Computed values

With PBEsol, we obtain for YB₆ (Pm-3m) a density of states within about 0.2 eV of the Fermi level of 0.121 states/eV per atom, a shear modulus (Hill average) of 80.13 GPa, a Young's modulus (Hill average) of 208.9 GPa, an elastic constant C11 of 470.9 GPa, an elastic constant C12 of 30.87 GPa and an elastic constant C44 of 34.24 GPa. When it is measured, the Young's modulus is 383 GPa.
With r2SCAN, we obtain for Zr₃Si (Pm-3m) a density of states within about 0.2 eV of the Fermi level of 0.844 states/eV per atom, a mean Fermi velocity of 3.779 10⁵ m/s, a Drude plasma energy (mean over directions) of 4.632 eV and a resistivity times mean free path, ρλ (mean over directions) of 10.79 10⁻¹⁶ Ω m².
Calculations on Sr₂NI (R-3m) with HSE06@PBE yield a calculated band gap of 2.98 eV.
Calculations on rock-salt CaS (Fm-3m) (at 2 GPa) with LDA yield a volume of 21.0 Å³ per atom. In experiments on CaS (Fm-3m) at ambient pressure, the volume is 23.03 Å³/atom (diffraction).
Calculations on breithauptite (NiSb) (at 20 GPa) with LDA yield a volume of 14.9 Å³ per atom. When NiSb (P63/mmc) at ambient pressure is measured, the volume is 17.22 Å³/atom (diffraction).
Calculations on MgPb3S4 (Pm-3m) with PW91 yield a density of states within about 0.4 eV of the Fermi level of 0.030 states/eV per atom.
With PBEsol, we obtain for BiH3 (Pm-3m) a volume of 18.0 Å³ per atom.
With PET-MAD-S 1.6 (machine-learned potential), we obtain for Ge₂SiC (P-4m2) (-3% uniaxial strain along [001]) an energy relative to the unstrained cell of 7.119 meV/atom and a uniaxial stress, positive in tension of -4.495 GPa.
Calculations on half-Heusler HfPtGe with PBEsol yield a bulk modulus of 164 GPa.
With PBEsol, we obtain for CsZnPS₄ (I-4) a density of 2.916 g/cm³, a mean distance to the nearest neighbour of 2.278 Å, a lattice constant a of 6.912 Å, a lattice constant c of 8.524 Å and a mean distance from the Cs site to its 4 nearest neighbours of 3.263 Å.
Calculations on ordered K₀.₇₅Na₀.₂₅F (Pm-3m) with LDA (remark: doubtful: it includes the strain energy of another functional's geometry) yield an energy of mixing from NaF and KF in the Fm-3m structure of 50.74 meV/atom.
Calculations on ordered Si₀.₅Sn₀.₅ (P-6m2) with LDA (remark: doubtful: the gap is so narrow that the bands may be inverted) yield a hole mass (harmonic mean over directions) of 0.131 m_e.